Simulation summary

formula & space group & system & observed & functional & result \\
\hline
strontium titanium oxide & P4/mbm, tetragonal & - & SrTiO3 (Pm-3m): volume 11.91 Å³/atom (diffraction) & PBEsol & volume 11.9 Å³/atom \\
LiAgTa2O6 & R3 & - & - & HSE06@PBE & calculated band gap 4.17 eV \\
Ga6PAs5 & P3m1, trigonal & - & - & SevenNet-l3i5 (machine-learned potential) & volume 23.2 Å³/atom \\
TiMo3S4Se4 & Pmm2 & - & - & r²SCAN+rVV10 & volume 19.6 Å³/atom \\
Ir2AgNi & P4mm, tetragonal & - & - & SevenNet-0 (machine-learned potential) & elastic constant C44 77.35 GPa; Poisson's ratio (Hill average) 0.353; longitudinal speed of sound in a polycrystal 4.100 km/s; transverse speed of sound in a polycrystal 1.952 km/s; elastic Debye temperature 269.4 K \\
SnGeSiO6 & P2, monoclinic & - & - & rigid-ion Morse (force field) & volume 18.0 Å³/atom \\
Al12CuAgIr2 & P3m1, trigonal & under an applied pressure of 15 GPa & - & r²SCAN & density of states within about 0.4 eV of the Fermi level 0.288 states/eV per atom \\
rhombohedral GeSe & R3m & - & - & PBEsol & elastic constant C33 58.87 GPa; elastic constant C44 45.85 GPa; Poisson's ratio (Hill average) 0.210; longitudinal speed of sound in a polycrystal 4.115 km/s; transverse speed of sound in a polycrystal 2.493 km/s; elastic Debye temperature 293.6 K \\